First-principles data

compound; space group; system; method; remark; result; experiment
magnetite (Fe3O4); Fd-3m; -; SevenNet-0 (machine-learned potential); without LO-TO splitting; highest zone-center phonon frequency 561 cm-1; highest zone-centre phonon 670 cm⁻¹ (cubic spinel (above Verwey transition), single crystal, 150 K, polarized Raman scattering)
trigonal GeS2; P3_121; -; MGGAC; -; calculated smallest direct gap 2.910 eV; -
tetragonal SnAg2CuTe4; I-42m; -; DFT (PBEsol); without LO-TO splitting; highest zone-center phonon frequency 186 cm-1; -
cubic InCuAgSc; F-43m; -; BEEF-vdW; -; calculated band gap 0.0 eV; -
rhombohedral In5PAsSb3; R3m; -; DFT (PBEsol); -; lowest optical phonon at the zone centre (negative if imaginary) 25.72 cm⁻¹; -
tetragonal CoRuY4; I422; -; HSE03; -; density of states within about 0.4 eV of the Fermi level 0.851 states/eV per atom; -
cubic CoNbSi; F-43m; uniaxial strain ε = +4.5% along [111]; BEEF-vdW; -; "energy relative to the unstrained cell 22.71 meV/atom; uniaxial stress, positive in tension 10.84 GPa"; -
hexagonal MoSnTe4; P-6m2; at the lattice parameters of TiMoTe4; DFT (r2SCAN); -; density of states within about 0.2 eV of the Fermi level 0.344 states/eV per atom; -
tetragonal Cu2CaSiS4; I-42m; uniaxial strain ε = +0.8% along [100]; DFT (r2SCAN); -; volume 20 Å³/atom; -
tetragonal Ga2NiRhSr; I-4m2; -; rVV10; -; calculated band gap 0.0 eV; -
MnAlPb; Pnma; -; DFT (PBEsol); -; "shear modulus (Hill average) 22.04 GPa; Young's modulus (Hill average) 59.30 GPa; largest spin moment on one atom 2.957 μB; Poisson's ratio (Hill average) 0.345; longitudinal speed of sound in a polycrystal 3.321 km/s; transverse speed of sound in a polycrystal 1.615 km/s"; -
tetragonal ordered Mg0.75Zn0.25O; P4/mmm; -; HSE06+BSE; -; refractive index at 589 nm with excitons 1.944; -